DFT results

compound, symmetry, case, theory, remark, calculated band gap [eV], lab value
FeSi-type RuSi, P213, +3% biaxial strain in the (001) plane, TPSS, doubtful: so small a gap may close between the k-points, 0.02, unstrained RuSi (P213): band gap = 0.31 eV (activated resistivity)
rhombohedral Hf3SSe5, R3, "+1% biaxial strain in the (0001) plane, other dimensions held", SCAN, -, 0.93, -
hexagonal Li2CO3, P63/m, -, HSE06@PBE, -, 7.09, "Li2CO3 (C2/c): optical gap = 7.5 eV (roughly, between 7.1 and 7.6 eV by the onset's assumed shape, at 295 K, by reflection electron energy loss spectroscopy)"
monoclinic ordered Hg0.75Zn0.25Se0.5Te0.25S0.25, Pm, "+2% biaxial strain in the (001) plane, other dimensions held", GGA-PBE, -, 0.00, -
trigonal ordered ZnS0.5Se0.5, P3m1, +2% biaxial strain in the (0001) plane, GW (G0W0 from PBE), -, 2.40, -
orthorhombic YReRu2Si2, Cmmm, -, GGA-PBE, -, 0.00, -
Li2Br3, R-3c, at 8 GPa, revPBE, -, 0.00, -
trigonal AlZrN2, P-3m1, on the lattice of AlMoN2, GGA-PBEsol, -, 0.00, -
rhombohedral Ga4Br7, R-3m, -, GLLB-SC, -, 3.13, -
rhombohedral TiSn3S7Te, R3m, -, GGA-PBEsol, doubtful: the gap is so narrow that the bands may be crossed or inverted, 0.03, -
tetragonal HfSiO4, P-4m2, -, HSE06@PBE, -, 3.82, HfSiO4 (amorphous): band gap = 6.0 eV
monoclinic CaCdZn4O6, Cm, -, GGA-PBE, -, 0.88, -
orthorhombic HInO2, Pmn21, +3% uniaxial strain along [001], GGA-PBEsol, -, 1.82, "HInO2 (Pmn21): optical gap = 3.7 eV (at an unstated temperature, by diffuse reflectance, on a powder)"
PtPdNi2Si4, Pm, "-3.6% biaxial strain in the (010) plane, other dimensions held", RPBE, -, 0.00, -
tetragonal ZnSnO2, P4mm, -, PBEsol0, -, 2.87, -
WSiC2, P63mc, on the lattice of TiSiC2, r²SCAN, -, 0.00, -